Within DD-RSH-CAM+SOC, K2Ta2SeS3 (space group P3m1) is found to have a computed direct band gap of 1.286 eV.

Within HSE06, InGaOSe2 (space group No. 9) is found to have a computed direct band gap of 2.382 eV.

SrGa2O4 (strontium gallate) (space group No. 4) was studied in r2SCAN+D4, where its computed direct band gap equals 3.718 eV.

In the lab, InSe (rhombohedral, R3m) at ambient pressure shows a smallest direct gap of 1.35 eV. γ-InSe (space group R3m) (at 2 GPa) was studied in r2SCAN+rVV10, where its computed direct band gap equals 0.828 eV.

ordered Cd0.2Zn0.8S0.2Se0.8 (space group No. 119) was studied in HSE06, where its computed direct band gap equals 2.159 eV.

In the lab, Ga0.8Al0.2N (alloy, P63mc) shows an optical gap of 3.88 eV (film, n-type, on sapphire, from transmission cut-off near 320 nm, nominal composition, optical transmission). ordered Ga0.8Al0.2N (space group No. 160) was studied in r2SCAN+D3(BJ), where its computed direct band gap equals 2.565 eV.

RbYTe2 (space group No. 160) (at the lattice parameters of CsYTe2) was studied in B1WC, where its computed direct band gap equals 2.624 eV.

Within HSE06+D3(BJ), ordered Ge0.5Si0.5C (space group No. 187) (ε_[1-100] = +0.5%, uniaxial) is found to have a computed direct band gap of 2.420 eV.

Al4N3P (space group No. 121) (at the lattice parameters of Ga4N3P) was studied in HSE12, where its computed direct band gap equals 2.515 eV.

Within DD-RSH-CAM, AlS (space group P63/mmc) (at 3 GPa) is found to have a computed direct band gap of 3.438 eV.

LuH2Cl (space group R-3m) was studied in HSE06+D3(BJ), where its computed direct band gap equals 2.691 eV, its hole effective mass (harmonic mean over directions) equals 0.223 m_0, its G_Hill equals 30.90 GPa, its Young's modulus E in the Hill approximation equals 76.31 GPa, its C11 equals 162.1 GPa and its C12 equals 39.23 GPa.

Experimentally, AlN (F-43m) has a smallest direct gap of 5.93 eV (film, spectroscopic ellipsometry). Within PBEsol, AlN (space group Fm-3m) (-1.5% biaxial strain in the (111) plane, other dimensions held) is found to have a computed direct band gap of 5.940 eV.

Li6NBr3 (space group P-3m1) was studied in HSE06, where its computed direct band gap equals 3.111 eV.

SrOF (space group No. 12) was studied in DD-RSH-CAM, where its computed direct band gap equals 8.943 eV.

Al3NP2 (space group P3m1) (at 10 GPa) was studied in B3PW91, where its computed direct band gap equals 1.476 eV.

Within WC, PbGe3Si2N8 (space group No. 160) is found to have a computed direct band gap of 1.720 eV.